Q: What does r²SCAN give for Bi2GeSe5 [Pnma]?
A: The magnetic moment per atom is 0.00 μ_B/atom.

Task: estimate the HSE06 result for Al2SiO5 [Cmcm].
Answer: magnetic moment per atom 0.00 μ_B/atom

Task: estimate the r²SCAN result for YInHfTe₅ [No. 11].
Answer: magnetic moment per atom 0.00 μ_B/atom

Task: estimate the r²SCAN result for Cu3Au-type VPt₃.
Answer: magnetic moment per atom 0.34 μ_B/atom
In the lab, VPt3 (Pm-3m) shows a saturation moment per atom of 0.025 μB (4.2 K, high-field magnetization to 150 kOe).

Task: estimate the r²SCAN result for TiW₃Si₂ [No. 15].
Answer: magnetic moment per atom 0.00 μ_B/atom

Task: estimate the r2SCAN+U result for KCuVF₇ [No. 15].
Answer: magnetic moment per atom 0.00 μ_B/atom

Q: What does r²SCAN give for Zn₃Ge₃N₄ [No. 4]?
A: The magnetic moment per atom is 0.00 μ_B/atom.

Task: estimate the r²SCAN result for Fe₂SbTe [No. 187].
Answer: magnetic moment per atom 0.00 μ_B/atom

Task: estimate the r2SCAN+rVV10 result for MnGeS₃ [No. 20].
Answer: magnetic moment per atom 0.00 μ_B/atom

Q: What does r²SCAN give for CeAgSe₂ [No. 109]?
A: The magnetic moment per atom is 0.00 μ_B/atom.

Task: estimate the r2SCAN+rVV10 result for HfGeAs₂ [No. 25].
Answer: magnetic moment per atom 0.00 μ_B/atom

Task: estimate the r2SCAN+rVV10 result for KNiC₁₃NF₄ [No. 1] (remark: the magnetic order is undecided).
Answer: magnetic moment per atom 0.11 μ_B/atom

Q: What does r²SCAN give for GaGeRuO₆ [No. 102]?
A: The magnetic moment per atom is 0.00 μ_B/atom.

Q: What does r2SCAN+U give for Na₄Fe₂RuOsO₁₂ [No. 2]?
A: The magnetic moment per atom is 0.40 μ_B/atom.

Q: What does r²SCAN give for SrAg₃GaSe₄ [No. 23]?
A: The magnetic moment per atom is 0.00 μ_B/atom.

Task: estimate the PBEsol result for FePd₂ [No. 62].
Answer: magnetic moment per atom 1.26 μ_B/atom

Q: What does r²SCAN give for Cu₂ZrO₅ [No. 14]?
A: The magnetic moment per atom is 0.00 μ_B/atom.

Task: estimate the r²SCAN result for LaTiVN₄ [No. 33].
Answer: magnetic moment per atom 0.00 μ_B/atom

Task: estimate the r²SCAN result for Hf₆WSb₂ [No. 189].
Answer: magnetic moment per atom 0.00 μ_B/atom

Task: estimate the r²SCAN result for silver niobate [No. 15].
Answer: magnetic moment per atom 0.00 μ_B/atom

Task: estimate the r2SCAN+rVV10 result for BiRhRuO6 [Pc] (remark: the magnetic order is undecided).
Answer: magnetic moment per atom 0.08 μ_B/atom

Q: What does r²SCAN give for Mn₃AlAs₃ [No. 8] (remark: the magnetic order is undecided)?
A: The magnetic moment per atom is 0.71 μ_B/atom.

Q: What does r2SCANh give for silver antimonate [No. 12]?
A: The magnetic moment per atom is 0.00 μ_B/atom.

Q: What does r2SCAN+rVV10 give for NiAuSn₂Bi₄ [No. 11]?
A: The magnetic moment per atom is 0.00 μ_B/atom.

Task: estimate the r2SCAN+U result for YTi15O24 [P1].
Answer: magnetic moment per atom 0.38 μ_B/atom

Task: estimate the r2SCAN+rVV10 result for ordered AlSb₀.₈P₀.₂ [No. 4].
Answer: magnetic moment per atom 0.00 μ_B/atom

Task: estimate the r2SCAN+rVV10 result for La₂FeRhTe₆ [No. 164] (remark: the magnetic order is undecided).
Answer: magnetic moment per atom 0.00 μ_B/atom

Task: estimate the r²SCAN result for ZnGeF₄ [No. 62].
Answer: magnetic moment per atom 0.00 μ_B/atom

Q: What does r²SCAN give for Au₂HfO₅ [No. 2]?
A: The magnetic moment per atom is 0.00 μ_B/atom.

Task: estimate the r²SCAN result for Mn₇ScS₈ [No. 225] (remark: the magnetic order is undecided).
Answer: magnetic moment per atom 0.00 μ_B/atom

Task: estimate the r²SCAN result for TiOs₃O₈ [No. 71] (remark: the magnetic order is undecided).
Answer: magnetic moment per atom 0.04 μ_B/atom

Q: What does r²SCAN give for CoZn [No. 129]?
A: The magnetic moment per atom is 0.88 μ_B/atom.